According to r²SCAN, BaLi4Na (F-43m, #216) has a largest local moment of 0.06 μ_B, a magnetization of 0.02 T, a Fermi-level spin polarization magnitude of 39 % and an energy of the lowest non-ferromagnetic order relative to the ferromagnetic state of 3 meV per magnetic atom.
According to r²SCAN, GaPtRh (Pnma, #62) has a mass density of 14.26 g cm⁻³, an energy relative to the most stable decomposition products of -11 meV atom⁻¹, a cohesive energy of 5.20 eV atom⁻¹ and a DOS at the Fermi level of 0.70 per eV per atom.
According to r2SCAN+U, Ni5O6 (Cm, #8) has a mass density of 5.97 g cm⁻³ and a DOS at the Fermi level of 0.076 per eV per atom.
At the PBE level, CoSiTa (Pnma, #62) shows a modulus of rigidity (G) of 134.5 GPa and an elastic modulus of 338 GPa.
At the r2SCAN+rVV10 level, NpOCl4 (I4/m) shows a largest local moment of 1.14 μ_B, a magnetization of 0.00 T and an energy of the lowest non-ferromagnetic order relative to the ferromagnetic state of -11 meV per magnetic atom.
At the r2SCAN+U level, BaCo4O12Ra3 (P-6m2, #187) shows an average volume per atom of 13.8 Å³ per atom.
At the r2SCAN+rVV10 level, 1T-CoS2 shows an average volume per atom of 14.9 Å³ per atom. When CoS2 (Pa-3) is measured, the volume is 14.16 Å³/atom (295 K, diffraction).
According to r²SCAN, K4O4Pb (Cmcm, #63) (remark: the crystal is unstable) has a ΔE for O2 release of 2.36 eV per molecule.
At the r2SCAN+rVV10 level, BiCsO2 (P21/c, #14) shows a net magnetic moment μ of 0.00 μB per atom.
At the r²SCAN level, PbZr2 (I4/mmm, #139) shows an E_f of -0.31 eV atom⁻¹.
At the PBE level, La2CeNiO6 (P4/mmm) shows a mass density of 6.70 g cm⁻³, an energy relative to the most stable decomposition products of 49 meV atom⁻¹, a cohesive energy of 6.49 eV atom⁻¹ and a DOS at the Fermi level of 0.26 per eV per atom.
At the r²SCAN level, Cs2GaSbF6 (C2/m) (no spin) shows a calculated smallest valence-to-conduction band separation at the same k-point of 1.53 eV.
According to r2SCAN+U, Fe3MnO5 (Cmcm, #63) has a largest local moment of 4.15 μ_B, a magnetization of 0.13 T and an energy of the lowest non-ferromagnetic order relative to the ferromagnetic state of -111 meV per magnetic atom.
According to HSE06, CsF8LaPb2 (P-3m1, #164) has a calculated smallest valence-to-conduction band separation at the same k-point of 6.10 eV, a mass density of 5.83 g cm⁻³ and an energy relative to the most stable decomposition products of 40 meV atom⁻¹.
At the r2SCAN+U level, BrClMn (Pnma, #62) shows a net magnetic moment μ of 0.00 μB per atom.
At the r²SCAN level, FeRh5 (P-3m1, #164) shows an E_f of -0.02 eV atom⁻¹.
According to HSE06, Ag3TaTe4 (P-43m, #215) has a calculated smallest valence-to-conduction band separation at the same k-point of 2.35 eV, a mass density of 6.10 g cm⁻³ and an energy relative to the most stable decomposition products of -67 meV atom⁻¹.
According to r²SCAN, Mn8Ni5Rh3 (Pm-3m, #221) has a mass density of 8.27 g cm⁻³, an energy relative to the most stable decomposition products of -5 meV atom⁻¹, a cohesive energy of 4.45 eV atom⁻¹ and a DOS at the Fermi level of 0.18 per eV per atom.
At the r²SCAN level, AsNa (P21/c, #14) shows a mass density of 3.47 g cm⁻³, an energy relative to the most stable decomposition products of -27 meV atom⁻¹ and a cohesive energy of 2.49 eV atom⁻¹.
At the r²SCAN level, Ca5CdPb3 (P63/mcm, #193) shows a net magnetic moment μ of 0.00 μB per atom.
According to r²SCAN, Sr5Sm2O8 (P-3m1) has a mass density of 5.56 g cm⁻³ and an energy relative to the most stable decomposition products of 83 meV atom⁻¹.
At the r²SCAN level, Ag5Ba2Zn5 (Amm2, #38) shows an average volume per atom of 21.5 Å³ per atom.
According to PBE, BBeU2 (Cm, #8) has a mass density of 14.20 g cm⁻³, an energy relative to the most stable decomposition products of 198 meV atom⁻¹, a cohesive energy of 5.68 eV atom⁻¹ and a DOS at the Fermi level of 1.70 per eV per atom.
According to r²SCAN, AlCuMg (Cmcm, #63) has an E_f of -0.21 eV atom⁻¹.
According to r2SCAN+U+rVV10, AlH3O3 (C2/m, #12) (without spin polarization) has a mass density of 2.56 g cm⁻³. Measurements on AlH3O3 (hexagonal AH3) find a density of 2.42 g/cm³.
At the PBE level, Gd2Bi (P63/mmc) shows a mass density of 9.68 g cm⁻³, an energy relative to the most stable decomposition products of 99 meV atom⁻¹, a cohesive energy of 3.87 eV atom⁻¹ and a DOS at the Fermi level of 1.50 per eV per atom.
According to r²SCAN, As2Pd3Rh3Sb (P-62m, #189) has a mass density of 10.54 g cm⁻³, an energy relative to the most stable decomposition products of 41 meV atom⁻¹, a cohesive energy of 4.55 eV atom⁻¹ and a DOS at the Fermi level of 0.29 per eV per atom.
At the r²SCAN level, Li5Zr6As8 (R-3m) shows a net magnetic moment μ of 0.00 μB per atom.
At the r²SCAN level, Sc2CoGe2 (C2/m) shows a largest local moment of 0.97 μ_B, a magnetization of 0.00 T, a Fermi-level spin polarization magnitude of 0.0 % and an energy of the lowest non-ferromagnetic order relative to the ferromagnetic state of -7 meV per magnetic atom.
At the HSE06 level, Cu2Li4Te3 (I4/mmm, #139) shows a calculated smallest valence-to-conduction band separation at the same k-point of 2.56 eV.
According to r2SCAN+rVV10, alpha-MoCl3 (C2/m) has a mass density of 3.70 g cm⁻³ and a cohesive energy of 3.75 eV atom⁻¹. As measured, MoCl3 (C2/m) has a density of 3.74 g/cm³ (α).
According to r2SCAN+rVV10, Cs3Sb2Te3 (P-1, #2) (without spin polarization) has an average volume per atom of 46.4 Å³ per atom.